Calculated properties

| Crystal | Space group | System | Method | Remark | Result | measured |
|---|---|---|---|---|---|---|
| IrPt | P4/mmm | - | N12 | - | c-axis resistivity–mean free path product 3.503 10⁻¹⁶ Ω m² | - |
| BeSeO4 | I-4 | - | PBEsol | - | lowest q = 0 optical phonon frequency ν_opt (minus sign if imaginary) 167.0 cm^-1; mean high-frequency relative permittivity 2.826; lattice thermal conductivity at 300 K, averaged over x, y and z 16.69 W m-1 K-1; κ_L (⊥ c, 300 K) 18.06 W m-1 K-1; lattice thermal conductivity parallel to c (300 K) 13.94 W m-1 K-1; isotropic average of the lattice thermal conductivity tensor at 300 K in the absence of isotopic disorder 16.95 W m-1 K-1 | - |
| BSe | P-3m1 | same cell size and shape as BS | r²SCAN+rVV10 | - | calculated lowest direct band-gap energy E_dir 3.665 eV | - |
| Hf2ZrCN2 | I4mm | - | r2SCAN | - | density of electronic states g(E) within roughly 0.2 eV on either side of the Fermi level 0.234 states/eV per atom; direction-averaged ω_p 6.650 eV; Drude ħω_p (ab-plane component) 7.360 eV; bare c-axis plasma frequency ω_p,c 4.933 eV; direction-averaged ρλ 10.53 10⁻¹⁶ Ω m²; ρλ perpendicular to the c-axis 8.748 10⁻¹⁶ Ω m² | - |
| chalcopyrite CuInS2 | I-42d | - | HSE06 | - | calculated energy band gap 1.23 eV | band gap = 1.53 eV (bulk) |
| K2Al2Se3Te | C2 | - | DD-r²SCANH | - | calculated lowest direct band-gap energy E_dir 4.370 eV | - |
| MgCdRh2Ge | Cm | - | HSE06 | - | volume per atom 17.2 Å3/atom | - |
| MgGa2Se4 | I-42m | same cell size and shape as MgAl2Se4 | PBEsol | - | calculated energy band gap 1.14 eV | unstrained MgGa2Se4 (defect chalcopyrite-like, tetragonal, I-4): band gap = 2.96 eV (powder, 300 K, UV-Vis-NIR diffuse reflectance) |
| K2NaIrH6 | Fm-3m | biaxial ε_∥ = -1.6%, (110) plane | PBEsol | without LO-TO splitting | highest-frequency Γ mode without LO–TO splitting 2057 cm^-1 | - |
| Co3CuAl2 | P4mm | +3% equibiaxial strain in (001), other strain components zero | PBEsol+SOC | - | net spin moment 0.43 μB/atom | - |
| Ca3Ta2O8 | R-3m | - | WC | - | volume per atom 14.2 Å3/atom | - |
| scheelite-type CaMoO4 | I41/a | biaxial ε_∥ = +2%, (110) plane | HSE06+BSE | - | lowest direct exciton binding energy 1.393 eV; E_X (lowest bright state) 3.782 eV; real part of the complex refractive index at 589 nm with excitonic effects 2.093 | unstrained CaMoO4 (powellite, tetragonal, I41/a): refractive index = 1.974 (at 589 nm) |
| ZrPdIn | P63/mmc | - | rev-vdW-DF2 | - | calculated energy band gap 0.00 eV | - |
| MgCdZn4Se2Te4 | C222 | +3.6% [100]/[010] shear strain | DD-RSH-CAM | - | calculated energy band gap 2.35 eV | - |
| KGdTe2 | R-3m | uniaxial strain ε = +0.8% along [0001] | HSE06 | - | largest on-site spin moment 7.069 μ_B; E_strain 0.268 meV atom⁻¹; uniaxial stress (tension positive) 0.296 GPa | - |
| Mg5ZnTe3Se3 | R3 | - | PBEsol | - | ε(0) 8.3 | - |